Computed values

crystal & space group & experimental value & method & remark & result \\
\hline
Mn$_{4}$ZnO$_{5}$ & I$\bar{4}$ & - & r²SCAN+U & - & maximum magnetic moment on an individual atom 3.99 μ_B; magnetisation μ$_{0M}$ 0.00 T; energy of the lowest non-ferromagnetic order relative to the ferromagnetic state -142 meV per magnetic atom \\
FeRb$_{2}$I$_{2}$Br$_{2}$ & P2 & - & r²SCAN+U & the magnetic order is undecided & maximum magnetic moment on an individual atom 3.60 μ_B; magnetisation μ$_{0M}$ 0.13 T; energy of the lowest non-ferromagnetic order relative to the ferromagnetic state 0.0 meV per magnetic atom \\
TiCuY$_{2}$O$_{6}$ & P$\bar{6}$m2 & - & r²SCAN+U & the magnetic order is undecided & maximum magnetic moment on an individual atom 0.73 μ_B; magnetisation μ$_{0M}$ 0.11 T; unsigned degree of spin polarisation at E$_{F}$ 34 %; energy of the lowest non-ferromagnetic order relative to the ferromagnetic state 0.0 meV per magnetic atom \\
Ru$_{2}$GdSi$_{2}$ & I4/mmm & ordered moment = 6.98 μB (tetragonal ThCr2Si2-type, for Gd, 5 K, neutron powder diffraction), saturation moment per atom = 1.4 μB (ThCr2Si2-type tetragonal, forced ferromagnetic, single crystal, 5 K, magnetization) & r²SCAN+rVV10 & - & maximum magnetic moment on an individual atom 7.10 μ_B; magnetisation μ$_{0M}$ 1.01 T; unsigned degree of spin polarisation at E$_{F}$ 13 %; energy of the lowest non-ferromagnetic order relative to the ferromagnetic state 6 meV per magnetic atom \\